WC gives PtCuAl$_{4}$ in No. 123 (P = 2.5 GPa) a D(E) averaged from about 0.2 eV below to about 0.2 eV above E$_{F}$ of 0.354 states/eV per atom.

SevenNet-l3i5 (machine-learned potential) predicts that Mg$_{2}$AuAgZn$_{2}$ in No. 187 has an E$_{form}$ of -0.27 eV/atom.

PBE+D3(BJ) predicts that W$_{3}$S$_{5}$Se in No. 8 (+3% biaxial strain parallel to (001)) has an average volume per atom of 18.6 Å³/atom.

MS2 gives CaHgAsI in Pmm2 a calculated E$_{g}$ (direct) of 1.598 eV.

LDA (VWN) gives NaBaZrNbO6 in F-43m a calculated bandgap energy of 2.35 eV.

DFT (PBEsol) predicts that VCuBr$_{2}$F in No. 10 has an average volume per atom of 19.4 Å³/atom.

PET-MAD-S 1.6 (machine-learned potential) gives HfMo$_{2}$N$_{3}$ in No. 12 (C2/m configuration, 50% heteroatomic pairs) an average volume per atom of 10.8 Å³/atom.

r²SCAN+rVV10 predicts that Sn5S3Se7 in P3m1 (-3% biaxial strain in the (0001) plane) has a calculated E$_{g}$ (direct) of 1.198 eV.

r2SCAN meta-GGA predicts that Cu$_{2}$SnBi in No. 187 has an average volume per atom of 20.1 Å³/atom.

DFT (PBE) predicts that Y$_{3}$Cr$_{13}$B$_{2}$ in No. 191 has an average volume per atom of 13.9 Å³/atom.

DFT-LDA gives MoSSe in P-6m2 (+1% biaxial strain in the (0001) plane) (remark: without LO-TO splitting) a highest optical phonon frequency at Γ of 458 cm^-1. Experiment gives MoSSe (Janus 2H-type monolayer, P3m1) a highest zone-centre phonon of 441 cm⁻¹ (monolayer, 298 K, Raman).

PBE0@PBE gives Sb$_{4}$SeS$_{5}$ in No. 11 a calculated E$_{g}$ (direct) of 2.299 eV.